Calculated properties

Q: What does r²SCAN give for the (110) surface of Sc2FeAg (space group P4/mmm) (6.6 Å thick) (remark: doubtful)?
A: The electronic DOS in a window of about ±0.2 eV centered on the Fermi energy is 0.968 states/eV per atom.

Q: What does PBEsol give for Mg2Cd2Zn4Te3Se5 (space group Pm)?
A: The V/N is 27.0 Å³/atom.

Q: What does HSE06 give for the (100) surface of CaZrV2O8 (space group I-4m2) (10.5 Å thick)?
A: The ⟨dNN⟩ is 1.779 angstrom, the film thickness measured between the outermost atomic centers is 9.605 angstrom and the minimum interatomic distance is 1.610 angstrom.

Q: What does PBEsol give for In4GaTe3Se2 (space group R-3m)?
A: The calculated bandgap is 0.00 eV.

Task: estimate the HSE06 result for Ga2Al4N3P3 (space group P3m1).
Answer: calculated maximum gap around the Fermi energy 0.234 eV and calculated energy gap between occupied and unoccupied states 0.234 eV

Q: What does PBEsol give for Cu_Pd in Pd2Sn4Sb (space group R-3m) (on 1 of 8 sublattice sites)?
A: The electronic DOS in a window of about ±0.4 eV centered on the Fermi energy is 0.464 states/eV per atom.

Q: What does r²SCAN give for InMnVF6 (space group P312)?
A: The unit-cell parameter a is 5.489 angstrom and the c lattice constant is 5.723 angstrom.

Q: What does WC give for RhCo4Pt3 (space group C2/m)?
A: The electronic DOS in a window of about ±0.2 eV centered on the Fermi energy is 0.977 states/eV per atom, the spin polarisation of the electronic states near the Fermi level is -42.25 % and the maximum spin magnetic moment on a single atom is 1.869 μB.

Q: What does PET-OMat-S (machine-learned potential) give for Li2Ni13Au5 (space group C2/m) (middle dopant pair)?
A: The defect pairing energy (negative when pairing is favourable) is 0.099 eV.

Task: estimate the HSE06 result for CsAgSe4 (space group P212121).
Answer: calculated smallest valence-to-conduction band gap at the same k-point 2.064 eV
When it is measured, the band gap is 1.63 eV (optical diffuse reflectance).

Task: estimate the optB88-vdW result for a neutral I interstitial in LiAg3I4 (space group I-42m) (32-atom cell, from the pure elements) (remark: doubtful: it includes the strain energy of another functional's geometry).
Answer: defect formation enthalpy ΔHf 0.80 eV

Q: What does r²SCAN+rVV10 give for the (11-20) surface of GaAlP2 (space group R-3m) (5.8 Å thick)?
A: The E_surf is 1.21 J/m^2.

Task: estimate the HSEsol result for a (11-20)-oriented slab of SrGeF (roughly 8 angstroms thick, using the ordered phase's crystallographic axes, outermost germanium atoms replaced by silicon).
Answer: calculated smallest valence-to-conduction band gap at the same k-point 0.765 eV

Task: estimate the r²SCAN result for LiY3 (space group P63/mmc) (remark: doubtful: the cell and its end members may not have kept one structure).
Answer: mixing energy relative to Li and Y in the P63/mmc structure 197.9 meV/atom

Q: What does optPBE-vdW give for a (100) film of Ag4Zn5 (about 8 Å thick ({110} on the underlying cubic axes), with Cu for the outermost Ag)?
A: The electronic DOS in a window of about ±0.2 eV centered on the Fermi energy is 0.304 states/eV per atom.

Task: estimate the r²SCAN result for the (100) surface of Si2CGe (space group C2) (17.2 Å thick).
Answer: ionisation energy 5.14 eV

Task: estimate the r²SCAN result for Zr3As2 (space group Pnma).
Answer: V/N 20.2 Å³/atom

Q: What does SevenNet-l3i5 (machine-learned potential) give for Ni_Pt in 1T-platinum ditelluride (on 1 of 9 sublattice sites)?
A: The substitution energy is 0.68 eV.

Task: estimate the LDA result for Ru5Si3 (space group Pbam).
Answer: electronic DOS in a window of about ±0.4 eV centered on the Fermi energy 0.806 states/eV per atom

Task: estimate the MACE-MPA-0 (machine-learned potential) result for Ge3SiC (space group Cm).
Answer: Hill shear modulus 37.06 GPa, Young's modulus E in the Hill approximation 99.45 GPa, Voigt-Reuss-Hill Poisson ratio ν_VRH 0.342, empirically estimated Vickers hardness 5.597 GPa, longitudinal wave speed cL in a polycrystal 5.588 km s⁻¹ and transverse elastic wave velocity in the polycrystal 2.741 km s⁻¹

Q: What does PET-MAD-S 1.6 (machine-learned potential) give for the (11-20) surface of Sr2CN2F2 (space group P-3m1) (10.0 Å film)?
A: The E_surf is 0.64 J/m^2.

Q: What does TM give for Cu_Al (6-fold site) in δ-Al3Ni2 (on 1 of 18 sublattice sites) (remark: doubtful: it includes the strain energy of another functional's geometry)?
A: The substitution energy is 1.57 eV.

Q: What does optB88-vdW give for Ba_Ta in theta-tantalum nitride (space group P-6m2) (on 1 of 18 sublattice sites)?
A: The electronic DOS in a window of about ±0.4 eV centered on the Fermi energy is 0.200 states/eV per atom.

Q: What does PBEsol give for V_Li (q = 0) in lithium fluoride (space group I4/mmm) (32-atom supercell at -1.6% (001) epitaxial strain)?
A: The mean radial displacement of the defect's first coordination shell (positive outward) is 0.083 angstrom and the greatest distance moved by any host atom is 0.105 angstrom.